Yb2O3 (Ia-3): theory against experiment

Formation energy
- calculated, r2SCAN: -3.469 eV/atom
- lab: -1810 kJ/mol, or -3.76 eV/atom (formation enthalpy, C-type cubic (bixbyite), 298 K)
- lab: -1814 kJ/mol, or -3.761 eV/atom (formation enthalpy, powder, 298 K, combustion calorimetry)
- lab: -1814 kJ/mol, or -3.7612 eV/atom (formation enthalpy, C-type (bcc), 298.15 K)
- lab: -1815 kJ/mol, or -3.762 eV/atom (formation enthalpy, 298 K)

Poisson's ratio
- calculated, r2SCAN: 0.31
- lab: 0.284 (293 K)
- lab: 0.28 (cubic)

Longitudinal speed of sound
- calculated, r2SCAN: 5.16 km/s
- lab: 5.098 km/s (Mn2O3 type, polycrystal, 298 K, resonance)

Volume
- calculated, r2SCAN: 14.09 Å³/atom
- lab: 14.18 Å³/atom (diffraction)

Transverse speed of sound
- calculated, r2SCAN: 2.73 km/s
- lab: 2.801 km/s (Mn2O3 type, polycrystal, 298 K, resonance)

Bulk modulus
- calculated, r2SCAN: 156 GPa
- lab: 143.5 GPa (Mn2O3 type, polycrystal, 298 K, isothermal, resonance)
- lab: 155 GPa (polycrystal, compiled measured moduli)
- lab: 144.37 GPa (Mn2O3 type, polycrystal, 298 K, adiabatic, resonance)

Band gap
- calculated, r2SCAN: 0.61 eV
- calculated, HSE06: 4.61 eV
- lab: 5.22 eV
- lab: 4.8 eV

Debye temperature
- calculated, r2SCAN: 376 K
- lab: 385 K (polycrystal, from elastic constants, sonic resonance Young's and shear moduli)
- lab: 384.9 K (Mn2O3 type, polycrystal, 298 K, from elastic constants)

Density
- calculated, r2SCAN: 9.29 g/cm³
- lab: 9.175 g/cm³ (cubic, 293 K)
- lab: 9170 kg/m³, or 9.17 g/cm³
- lab: 9.21 g/cm³
- lab: 9.2 g/cm³ (cubic, 298 K)

Young's modulus
- calculated, r2SCAN: 180 GPa
- lab: 190 GPa (ceramic)
- lab: 199 GPa (polycrystal, compiled measured moduli)
- lab: 188 GPa (polycrystal, 293 K, zero porosity)